First-principles data

Within r2SCAN+rVV10, molybdenum monosulfide [No. 166] is found to have an average volume per atom of 18 Å3/atom.

Within r2SCAN+U, VLu$_2$O$_5$ [No. 62] is found to have a ρ of 7.92 g/cm³ and an energy relative to competing phases of 2 meV per atom.

Within DFT (r2SCAN), a (20$\bar{2}$5)-oriented surface of Co$_3$Mn$_2$ [No. 166] is found to have a work function of 3.8 eV.

Mg$_2$Y$_2$BaC$_3$ [No. 2] was studied in DFT (r2SCAN), where its calculated bandgap equals 0.0 eV.

Within DFT (r2SCAN), PtPdCo$_6$ [No. 225] is found to have a ρ of 11.23 g/cm³, an energy relative to competing phases of 43 meV per atom, a cohesive energy of 4.79 eV atom⁻¹ and a Fermi-level density of states of 0.67 per eV per atom.

Within r2SCAN+rVV10, Ti$_2$CrO$_7$ [No. 2] is found to have a heat of formation of -2.7 eV atom⁻¹.

Within DFT (r2SCAN), Ta2CuB2 [R-3m] is found to have an average volume per atom of 12 Å3/atom.

Within DFT (r2SCAN), AlNiSb [No. 216] is found to have a K$_0$ of 114 GPa.

Within DFT (r2SCAN), Al$_2$Cr$_5$Si [No. 140] is found to have a ρ of 5.07 g/cm³, an energy relative to competing phases of 131 meV per atom, a cohesive energy of 3.73 eV atom⁻¹ and a Fermi-level density of states of 0.66 per eV per atom.

Al$_8$IrRh$_7$ [No. 160] was studied in the RPA on formation and cohesion (on r2SCAN's orbitals), where its atomisation energy per atom within the random phase approximation (RPA) equals 5.37 eV atom⁻¹ and its ACFDT-RPA formation energy equals -0.83 eV atom⁻¹.

FeSrSi$_2$O$_6$ [No. 193] was studied in r2SCAN+U, where its ρ equals 4.21 g/cm³ and its energy relative to competing phases equals 218 meV per atom.

A (221)-oriented surface of Pt$_3$Th [No. 221] was studied in DFT (r2SCAN), where its work function equals 3.8 eV.

Cr2VO5 [P2/c] was studied in r2SCAN+U, where its calculated direct band gap equals 0.58 eV.

Within r2SCAN linear response, Monte Carlo, TcCrSr$_2$O$_6$ [No. 148] is found to have a linear-response Curie temperature T$_C$ of 565 K.

The (001) surface of Ta5B2As [I4/mcm] was studied in DFT (r2SCAN), where its work function equals 4.3 eV.

Within DFT (r2SCAN), OsSr$_3$LiO$_6$ [No. 167] is found to have a ρ of 6.14 g/cm³, an energy relative to competing phases of -75 meV per atom and a cohesive energy of 5.40 eV atom⁻¹.

Within PBEsol+DMFT at 600 K with a fixed double counting, paramagnetic, Co$_{11}$Cr$_4$H$_{15}$ [No. 87] (double counting: fixed, bands: pbesol, kelvin: 600) is found to have a DMFT gap in the paramagnetic phase of 0.0 eV, a mass renormalisation factor within DMFT of 1.89, a DMFT electronic specific heat coefficient per formula unit of 144.6 mJ/(mol K²), a largest long-lived local moment along one axis in paramagnetic DMFT of 1.06 μB and a max. local √⟨m_z²⟩ (DMFT) of 2.31 μB.

Cd$_3$SeS$_2$ [No. 9] was studied in r2SCAN+rVV10, where its heat of formation equals -0.8 eV atom⁻¹.

Within r2SCAN+rVV10, ReHgO$_3$ [No. 99] is found to have a heat of formation of -1.3 eV atom⁻¹.

Within hybrid DFT (HSE06), InFe$_3$O$_6$ [No. 7] is found to have a HSE06-calculated average altermagnetic (AM) splitting of opposite-spin bands of 0.040 eV.

ordered Hg$_{0.5}$Zn$_{0.5}$F$_2$ [No. 36] was studied in DFT (r2SCAN), where its average volume per atom equals 13 Å3/atom.

MgSi$_2$Se$_5$ [No. 63] was studied in r2SCAN+rVV10, where its heat of formation equals -0.7 eV atom⁻¹.

BaHgGe2O6 [P1] was studied in DFT (r2SCAN), where its ρ equals 6.35 g/cm³, its energy relative to competing phases equals 47 meV per atom and its cohesive energy equals 4.58 eV atom⁻¹.

Berthollet's salt [No. 174] (NSP calculation) was studied in DFT (r2SCAN), where its calculated direct band gap equals 5.70 eV. When KClO3 (P21/m) is measured, the band gap is 8.0 eV (reflection and photoemission yield spectra).